[r2SCAN+rVV10] orthorhombic MgInO₅P (Pnma, #62): volume = 12.0 Å³ per atom
[HSE06] orthorhombic Sc₂GeO₅ (Pnnm, #58): volume = 14.3 Å³ per atom; vs lab value: Sc2GeO5 (C2/c): volume 12.69 Å³/atom (diffraction)
[r2SCAN0] NaCa6GdF16 (P-6m2): volume = 12.0 Å³ per atom
[r2SCAN+U] pyrochlore Mn₂Lu₂O₇: volume = 10.7 Å³ per atom
[r2SCAN] Na4CaMgPd4 (Cmmm): volume = 21.6 Å³ per atom
[r2SCAN+rVV10] Bi4As3Te (Pm): volume = 29.3 Å³ per atom
[r2SCAN] chalcopyrite MgSiP2 (I-42d): volume = 20.8 Å³ per atom; vs lab value: volume 20.65 Å³/atom (diffraction)
[r2SCAN] rhombohedral CuCo₇Zr₄ (R3̄m, #166): volume = 14.1 Å³ per atom
[r2SCAN+U] AlTi15O32 (Cmmm): volume = 10.4 Å³ per atom
[r2SCAN] tetragonal Ti₂MnYO₆ (P4₂/nmc, #137): volume = 10.9 Å³ per atom
[r2SCAN] trigonal Ti₂NS₂ (P3̄m1, #164): volume = 15.2 Å³ per atom
[r2SCAN+rVV10] monoclinic MgLi₂B₄C₄ (C2/c, #15): volume = 8.4 Å³ per atom
[r2SCAN] rhombohedral MgZr₇C₄Bi₂H₄ (R3̄m, #166): volume = 15.2 Å³ per atom
[r2SCAN] monoclinic AlGaO₃ (C2/m, #12): volume = 9.8 Å³ per atom
[r2SCAN] Ca2Ta3N6 (C2/m): volume = 12.9 Å³ per atom
[HSEsol] triclinic In₈BiAg₈Te₇S₇At (P1, #1): volume = 28.9 Å³ per atom
[r2SCAN] monoclinic Ga₃F₈ (Cc, #9): volume = 12.3 Å³ per atom
[PBE0] rock-salt BaTe (Fm-3m): volume = 43.7 Å³ per atom; vs lab value: volume 42.62 Å³/atom (diffraction)
[r2SCAN] Cs3PS4 (Pnma): volume = 34.1 Å³ per atom
[r2SCAN] hexagonal IrLiAsP (P6₃mc, #186): volume = 15.0 Å³ per atom
[r2SCAN] triclinic MoZr₂Y₁₂CaO₂₄ (P1̄, #2): volume = 14.7 Å³ per atom
[r2SCAN] hexagonal TcReC (P6₃mc, #186): volume = 11.4 Å³ per atom
[r2SCAN+rVV10] Mg7Al2W4Mo4N18H2 (P-3m1): volume = 9.5 Å³ per atom
[r2SCAN+rVV10] cubic NiMg₄Te₄ (P4̄3m, #215): volume = 23.6 Å³ per atom
[r2SCAN+rVV10] cubic NiSiTe (P2₁3, #198): volume = 17.4 Å³ per atom
[r2SCAN] rhombohedral Sc₃ZrC₂NHF (R3m, #160): volume = 11.8 Å³ per atom
[PBEsol] orthorhombic Bi₂InCuCs₂ (Ibam, #72): volume = 35.7 Å³ per atom
[r2SCAN+rVV10] CsSeS (P-1): volume = 35.2 Å³ per atom
[r2SCANh] triclinic In₈Cu₁₆PbB₇Se₃₁Cl (P1, #1): volume = 21.1 Å³ per atom
[r2SCAN+rVV10] LiLu2CuSe4 (P2/m): volume = 21.9 Å³ per atom
[HSE06] monoclinic Ga₂Y₄O₉ (P2₁/c, #14): volume = 14.0 Å³ per atom
[HSEsol] cubic Th₃CaCN₃ (Pm3̄m, #221): volume = 17.0 Å³ per atom